At the HSE06 level, a (100) film of BaCuSF (about 8 Å thick, with Br for the outermost F) shows a computed smallest direct gap of 2.770 eV.
At the HSE06 level, a (112̄0) slab of trigonal Al₂In₂AsSb₃ (space group P3m1) (t_film = 6.6 Å) shows a computed smallest direct gap of 1.221 eV.
At the HSE06 level, monoclinic Al₂Ga₃N₂P₃ (space group Cm) shows a computed smallest direct gap of 1.295 eV.
At the HSE06+D3 level, BiNO4 (space group Aem2) shows a computed smallest direct gap of 4.418 eV.
As measured, bulk Zn2SiO4 (willemite, R-3) has a band gap of 5.4 eV. At the GGA-PBEsol level, a (100) slab of tetragonal zinc silicate (space group I4̄2m) (t_film = 7.1 Å) shows a computed smallest direct gap of 2.784 eV.
Experimentally, bulk SnSe (orthorhombic (GeS-type, Pnma)) has a smallest direct gap of 1.07 eV (single crystal, 20 K, photoreflectance). According to GGA-PBEsol, a (001) slab of NaCl-type tin selenide (t_film = 14.9 Å) (remark: doubtful: the gap is so narrow that the bands may be crossed or inverted) has a computed smallest direct gap of 0.076 eV.
Measurements on MoWS2Se2 (alloy, P63/mmc) find an optical gap of 1.74 eV (nanostructure, UV-Vis absorbance). According to vdW-DF3-opt2, a 2D slab of monoclinic MoWS₂Se₂ (space group C2/m) (2-layer stack) has a computed smallest direct gap of 1.598 eV.
At the HSE12s+SOC level, a (100) slab of monoclinic AuNaSe₂ (space group P2₁/c) (t_film = 13.6 Å) shows a computed smallest direct gap of 1.528 eV.
According to HISS+SOC, a (112̄0) slab of rhombohedral Mg₂STe (space group R3m) (t_film = 10.6 Å) has a computed smallest direct gap of 3.257 eV.
At the HSE06 level, a (100) slab of orthorhombic sodium iodate (space group Pnma) (t_film = 12.8 Å) shows a computed smallest direct gap of 5.021 eV.
At the HISS level, the (100) surface of KP (space group P212121) (6.0 Å film) shows a computed smallest direct gap of 1.618 eV.
As measured, bulk Ga2SeTe2 (defect zincblende with ordered vacancy planes, F-43m) has a band gap of 1.22 eV (optical transmission and reflectance). According to HSE06, the (010) surface of Ga2SeTe2 (space group Cc) (14.0 Å film) has a computed smallest direct gap of 1.511 eV.
According to HSE06, GaAl3BAs5 (space group Imm2) has a computed smallest direct gap of 1.470 eV.
According to HISS, a (112̄0) slab of ilmenite-type zinc metasilicate (t_film = 4.8 Å) has a computed smallest direct gap of 5.566 eV.
Experimentally, HgTlCl3 (Pnma) has a band gap of 2.74 eV (single crystal, 292 K, optical absorption edge). At the HSE06 level, orthorhombic HgTlCl₃ (space group Pnma) shows a computed smallest direct gap of 3.636 eV.
At the HISS+SOC level, a (010) slab of orthorhombic Al₂GaIn₂As₅ (space group Imm2) (t_film = 4.1 Å) shows a computed smallest direct gap of 2.468 eV.
At the MS0 level, a (010) slab of monoclinic Ag₂SiTe₃ (space group Cc) (t_film = 13.3 Å) shows a computed smallest direct gap of 1.107 eV.
Experimentally, Y2Ti2O5S2 (I4/mmm) has a band gap of 1.9 eV (Ruddlesden-Popper type layered perovskite, tetragonal, powder, UV-vis diffuse reflectance spectroscopy). According to EV93, tetragonal YTOS (space group I4/mmm) has a computed smallest direct gap of 1.126 eV.
According to HISS, a (112̄0) slab of hexagonal ScCsS₂ (space group P6₃/mmc) (t_film = 9.6 Å) has a computed smallest direct gap of 3.245 eV.
According to r²SCAN, a (110) slab of cubic ZrNH (space group F4̄3m) (t_film = 5.3 Å) has a computed smallest direct gap of 1.431 eV.
At the HSE06 level, rhombohedral HgBeS₂ (space group R3m) shows a computed smallest direct gap of 1.869 eV.
According to sX-LDA, Bi3Sb3S4Te5 (space group P1) has a computed smallest direct gap of 0.817 eV.
According to HISS, NbMnCoGa (space group F-43m) (remark: doubtful) has a computed smallest direct gap of 2.026 eV.
At the HSE06 level, a (001) slab of tetragonal MoAl₂O₆ (space group P4₂/mnm) (t_film = 8.6 Å) shows a computed smallest direct gap of 3.030 eV.
At the GAM level, the (101) surface of NaTlO2 (space group I41/amd) (8.5 Å film) shows a computed smallest direct gap of 1.310 eV.
According to HSE12s, orthorhombic ZnCa₂O₃ (space group Cmc2₁) has a computed smallest direct gap of 4.445 eV.
At the HSE06 level, the (11-20) surface of Ca2MgO3 (space group P-3m1) (4.9 Å film) shows a computed smallest direct gap of 2.797 eV.
At the HSE06 level, a (100) slab of orthorhombic BiPbFr (space group Imm2) (t_film = 10.3 Å) shows a computed smallest direct gap of 1.365 eV.
At the HSE06 level, the (010) surface of ScAgSe2 (space group P212121) (9.8 Å film) shows a computed smallest direct gap of 2.339 eV.
In experiments on ZnTe (F-43m), the band gap is 2.26 eV. According to r²SCAN, ZnTe (space group P6422) has a computed smallest direct gap of 0.986 eV.
At the HSE06 level, a (112̄0) slab of rhombohedral ZnCaSbH (space group R3̄m) (t_film = 4.3 Å) shows a computed smallest direct gap of 2.474 eV.
According to LDA, a (101̄0) slab of trigonal ZnCd₅Se₆ (space group P31m) (t_film = 12.8 Å) has a computed smallest direct gap of 1.185 eV.